Calculated properties

r2SCAN gives the Nb-Ni-Ga compound Nb₂Ni₁₁Ga₇ in #164 a cell volume per atom of 12.3 A^3/atom.

r2SCAN+U+rVV10 predicts that Rb₂MnVBr₆ (rubidium manganese vanadium bromide) in #14 has a cell volume per atom of 29.4 A^3/atom.

r2SCAN gives Zn4B6O13 in I-43m a cell volume per atom of 9.0 A^3/atom. Experimentally, it has a volume of 9.07 Å³/atom (120 K, diffraction).

r2SCAN gives RhBO3 in P63/m a cell volume per atom of 10.3 A^3/atom.

HSE06 predicts that lead tellurite (PbTeO₃) in #160 has a cell volume per atom of 20.6 A^3/atom. Experiment gives PbTeO3 (C2/c) a volume of 17.79 Å³/atom (diffraction).

r2SCAN predicts that KZn(SO4)Br in P4/n has a cell volume per atom of 17.2 A^3/atom.

r2SCAN+rVV10 predicts that ZrSb₃ (zirconium antimonide) in #229 has a cell volume per atom of 27.8 A^3/atom.

r2SCAN predicts that KCu₄As₂ (potassium copper arsenide) in #166 has a cell volume per atom of 17.8 A^3/atom.